LuGa2AlO6 in R-3
functional: DFT-PBEsol
remark: without LO-TO splitting
highest zone-center phonon: 677 cm-1

SOBr2 in P2_1/m
functional: PBEsol+D3
remark: doubtful: it relaxed to a cell whose proportions differ from the given one's by over 8%; without LO-TO splitting
highest zone-center phonon: 1169 cm-1

In3Ga2P2Sb3 in C2, -0.8% biaxial strain in the (010) plane
functional: DFT-PBEsol
remark: without LO-TO splitting
highest zone-center phonon: 335 cm-1

CaMg2P2 in P-3m1, -3.6% uniaxial strain along [0001], other dimensions held
functional: DFT-r2SCAN
remark: without LO-TO splitting
highest zone-center phonon: 337 cm-1

Ca3MoO6 in C2/m
functional: MACE-MPA-0 (machine-learned potential)
remark: without LO-TO splitting
highest zone-center phonon: 740 cm-1

ZrNi2Si2 in I4/mmm, -2.25% biaxial strain in the (110) plane, other dimensions held
functional: DFT-PBEsol
remark: without LO-TO splitting
highest zone-center phonon: 547 cm-1

La3YO in Pm-3m
functional: DFT-r2SCAN
remark: without LO-TO splitting
highest zone-center phonon: 262 cm-1

RuPt in P4/mmm
functional: DFT (LDA)
remark: without LO-TO splitting
highest zone-center phonon: 216 cm-1

HgPSeS2 in C2/m, on the lattice of ZnPSeS2
functional: r2SCAN+D3(BJ)
remark: without LO-TO splitting
highest zone-center phonon: 593 cm-1

TaNi2Al in Fm-3m, +1% biaxial strain in the (001) plane, other dimensions held
functional: DFT-PBEsol
remark: without LO-TO splitting
highest zone-center phonon: 296 cm-1

LaAgO3 in R-3c, on the lattice of LaCuO3
functional: DFT-HSE06
remark: without LO-TO splitting
highest zone-center phonon: 793 cm-1

Ge in P21/m
functional: DFT-r2SCAN
remark: without LO-TO splitting
highest zone-center phonon: 317 cm-1
expt.: Ge (diamond, Fd-3m): highest zone-centre phonon 300.7 cm⁻¹ (single crystal, 298 K, Raman scattering)

Ca3SiO in Imma
functional: DFT-PBEsol
remark: without LO-TO splitting
highest zone-center phonon: 389 cm-1

Cd2Zn3SSe4 in R3m, -4.5% biaxial strain in the (11-20) plane, other dimensions held
functional: PET-OMat-S+D3(BJ) (machine-learned potential)
remark: without LO-TO splitting
highest zone-center phonon: 355 cm-1

Si3C in P-3m1
functional: DFT-PBEsol
remark: without LO-TO splitting
highest zone-center phonon: 734 cm-1

BiSbTe3 in Pmn2_1
functional: r2SCAN+D3(BJ)
remark: without LO-TO splitting
highest zone-center phonon: 169 cm-1
expt.: BiSbTe3 (alloy, R-3m): highest zone-centre phonon 155.5 cm⁻¹ (Raman)

KLiO2 in P6_3/mmc
functional: DFT-r2SCAN
remark: without LO-TO splitting
highest zone-center phonon: 889 cm-1

Cu2Hg2Ga2TeS5 in P1, on the lattice of Cu2Hg2In2TeS5
functional: DFT-PBEsol
remark: without LO-TO splitting
highest zone-center phonon: 305 cm-1

VRu2 in Immm
functional: WC
remark: without LO-TO splitting
highest zone-center phonon: 235 cm-1

HgBr3 in C2
functional: DFT-PBEsol
remark: without LO-TO splitting
highest zone-center phonon: 191 cm-1

MgY2F8 in C2/m, -1.5% uniaxial strain along [010]
functional: r2SCAN+D3(BJ)-ATM
remark: without LO-TO splitting
highest zone-center phonon: 607 cm-1

HgZn3SeTe3 in Pmm2, +2.25% shear strain between [100] and [010]
functional: Stillinger-Weber (force field)
remark: without LO-TO splitting
highest zone-center phonon: 305 cm-1

La2Ir2Ag in Immm
functional: PET-OMat-S (machine-learned potential)
remark: without LO-TO splitting
highest zone-center phonon: 155 cm-1

ScPd2Ga2 in P-3m1
functional: DFT-HSE06
remark: without LO-TO splitting
highest zone-center phonon: 243 cm-1